[r2SCAN+rVV10] trigonal ordered WS0.5Se1.5 [#156]: highest zone-center phonon frequency of the computed cell = 417.8 1/cm
[SCAN] tetragonal Ga2Al [#123]: ⟨vF⟩ = 11.12 10⁵ m/s
[r2SCAN+D3(BJ)] monoclinic BiRhBr6 [#5]: enthalpy of formation = -0.87 eV atom⁻¹
[PBEsol] tetragonal Li2CaZnSb2 [#115]: conduction-band effective mass = 0.11 m0
[MACE-MPA-0 (machine-learned potential)] tetragonal MgSc2InN [#123]: elastic stiffness constant C44 = 78.26 GPa, Poisson's ratio (Voigt–Reuss–Hill average) = 0.219, longitudinal acoustic velocity (polycrystalline average) = 6.084 km s⁻¹, S-wave velocity of the polycrystalline material = 3.648 km s⁻¹, Debye temperature ΘD from the average sound velocity = 463.6 K
[PBEsol] tetragonal Ti2Co3Al [#123]: bulk modulus K = 181 GPa
[HSE06] tetragonal Y4Cu2LiAgC2 [#139]: volume = 19.2 Å^3/atom
[r2SCAN] trigonal Ge2SnS2Te [#156] (remark: doubtful: it relaxed to a cell whose proportions differ from the given one's by over 8%): lowest ω_opt(Γ) (< 0 if imaginary) = 47.19 1/cm
[r2SCAN] tetragonal ordered AlAs0.5Sb0.5 [#115], -2.4% biaxial strain parallel to (001) (remark: without LO-TO splitting): highest Γ-point phonon frequency = 379 1/cm
[HSE06] tetragonal Cu2HgSnS4 [#121], +0.75% biaxial strain parallel to (001): calculated band gap Eg = 0.77 eV [expt.: unstrained Cu2HgSnS4 (I-42m): band gap = 0.83 eV (powder, UV/Vis/NIR diffuse reflectance)]
[PBEsol] monoclinic ordered In0.5Ga0.5Sb [#8]: volume = 31.5 Å^3/atom
[PBEsol] cubic CaLa2O4 [#227] (remark: without LO-TO splitting): highest Γ-point phonon frequency = 478 1/cm
[r2SCAN] LiLuS2 [R-3m]: volume = 19.3 Å^3/atom
[PET-MAD-S 1.6 (machine-learned potential)] Ca4Se3Te [I4/mmm]: volume = 27.8 Å^3/atom
[PBEsol] trigonal RhPt2Sn2 [#164], constrained to the RhPt2Ga2 lattice (remark: without LO-TO splitting): highest Γ-point phonon frequency = 272 1/cm
[r2SCAN] tetragonal CsZn4P2As [#123]: volume = 22.1 Å^3/atom